Computed values

Task: estimate the PBE+D3(BJ) result for ordered In0.5Ga0.5Bi (P-4m2) (remark: doubtful: it includes the strain energy of another functional's geometry).
Answer: heat of formation 0.09 eV atom⁻¹

Q: What does RPBE give for CdBeSSe (P3m1)?
A: The Debye temperature (elastic) is 271.6 K.

Q: What does SevenNet-l3i5 (machine-learned potential) give for VNiSi (F-43m)?
A: The polycrystalline P-wave velocity is 7.725 km/s, the polycrystalline transverse sound velocity is 3.010 km/s and the Debye temperature (elastic) is 424.9 K.

Q: What does DFT (PBE) give for Na2Re2AsP (P4mm) (+1.5% biaxial strain in the (001) plane)?
A: The εzz (z normal to the (001) plane) is -1.189 %.

Q: What does PBE+D3(BJ) give for TaVSe5 (Pm) (+1% biaxial strain in the (001) plane)?
A: The calculated bandgap energy is 0.27 eV.

Task: estimate the DFT (PBE) result for HfWN2 (P-6m2) (remark: without LO-TO splitting).
Answer: highest optical phonon frequency at Γ 574 1/cm

Q: What does GFN1-xTB (tight binding) give for In4P2AsSb (R3m) (+0.8% biaxial strain in the (0001) plane)?
A: The E_strained − E_unstrained is 1.030 meV/atom and the half-trace of the in-plane stress tensor (compression negative) is 0.719 GPa.

Task: estimate the DFT (PBEsol) result for V8CO (P4/mmm) (at 6 GPa).
Answer: density of states within about 0.2 eV of the Fermi energy 1.255 states/eV per atom

Q: What does r2SCAN meta-GGA give for ordered ZnS0.8Se0.2 (I-4m2)?
A: The mh* (harmonic average over directions) is 0.419 mₑ.

Q: What does vdW-DF-cx give for Lu2GaAlO6 (Cm)?
A: The cell volume per atom is 11.7 Å^3/atom.

Q: What does DFT (PBEsol) give for Mg2CdZnTe4 (P3m1)?
A: The softest optical mode frequency at q = 0 (negative if unstable) is 24.84 1/cm.

Task: estimate the DFT-LDA result for BaPbZr2O6 (P4/mmm).
Answer: cell volume per atom 14.1 Å^3/atom

Q: What does GFN1-xTB (tight binding) give for SnSi6C7 (R3m)?
A: The calculated bandgap energy is 1.82 eV.

Q: What does DFT (PBE) give for a nanosheet of CaH2O2?
A: The ionization energy is 4.90 eV.

Q: What does LDA+SOC give for YPdZnAl (F-43m) (on the lattice of ScPdZnAl)?
A: The calculated bandgap energy is 0.00 eV.

Task: estimate the DFT (PBE) result for In2GaAlN4 (I-42m).
Answer: cell volume per atom 13.5 Å^3/atom

Task: estimate the PET-OMAD-S (machine-learned potential) result for WMoO6 (P4/nmm) (P4/nmm order with 33% unlike pairs).
Answer: configurational energy relative to the ordered P4/nmm structure containing 100% unlike pairs -1.159 meV/atom

Q: What does PET-OMat-S (machine-learned potential) give for Cu2NF (P-4m2) (+3% biaxial strain in the (001) plane)?
A: The cell volume per atom is 12.3 Å^3/atom.

Task: estimate the WC result for corundum-type Ga2O3.
Answer: cell volume per atom 9.9 Å^3/atom
Measurements on Ga2O3 (C2/m) find a volume of 10.44 Å³/atom (273 K, diffraction).

Task: estimate the DFT (PBEsol) result for AgInBi (Imm2) (-2% uniaxial strain along [010]) (remark: doubtful).
Answer: E_strained − E_unstrained 0.981 meV/atom

Task: estimate the DFT (PBE) result for TiVO4 (Cmmm) (-0.5% uniaxial strain along [001]).
Answer: density of states within about 0.2 eV of the Fermi energy 0.449 states/eV per atom, spin polarization ratio near the Fermi energy 99.77 % and max. atomic spin moment ms 1.084 μB

Q: What does PBE0@PBE give for NaAs (P212121) (at 2 GPa) (remark: doubtful: the cell may not be fully relaxed)?
A: The calculated bandgap energy is 1.77 eV.

Q: What does GFN1-xTB (tight binding) give for 6H-SiC (P63mc) (+2% biaxial strain in the (0001) plane, other dimensions held)?
A: The calculated bandgap energy is 2.26 eV.
In the lab, unstrained SiC (6H, P63mc) shows a band gap of 3.0 eV (indirect).

Q: What does PET-OMat-S+D3(BJ) (machine-learned potential) give for ScYO3 (P63/mmc) (at 3 GPa)?
A: The cell volume per atom is 13.7 Å^3/atom.

Task: estimate the SevenNet-l3i5 (machine-learned potential) result for InAl2Sb3 (I-4m2) (on the lattice of GaAl2Sb3).
Answer: softest optical mode frequency at q = 0 (negative if unstable) 37.14 1/cm

Task: estimate the PBE+U result for SrFe2Ge2O7 (Cmcm).
Answer: net magnetic moment μ 0.00 μB/atom

Task: estimate the revPBE result for a nanosheet of TaSnSe4 (+4.8% biaxial strain in its plane).
Answer: density of states within about 0.2 eV of the Fermi energy 0.295 states/eV per atom

Q: What does DFT (PBEsol) give for NbW2Mo (Cmm2) (-1% biaxial strain in the (010) plane)?
A: The density of states within about 0.2 eV of the Fermi energy is 0.411 states/eV per atom, the average Fermi velocity is 7.499 10⁵ m/s, the E_strained − E_unstrained is 4.898 meV/atom and the half-trace of the in-plane stress tensor (compression negative) is -4.792 GPa.

Task: estimate the DFT (PBEsol) result for hcp Ru (P63/mmc) (-1.2% biaxial strain in the (11-20) plane).
Answer: softest optical mode frequency at q = 0 (negative if unstable) 212.0 1/cm

Task: estimate the DFT (PBE) result for NiCuAl2 (P4/mmm) (+2% uniaxial strain along [001]).
Answer: cell volume per atom 12.7 Å^3/atom

Task: estimate the PET-MAD-S 1.6 (machine-learned potential) result for Rb2InScF6 (Fm-3m).
Answer: heat of formation -3.29 eV atom⁻¹

Task: estimate the rVV10 result for Pb2ZrTiO6 (Pmm2) (remark: doubtful).
Answer: mh* (harmonic average over directions) 0.571 mₑ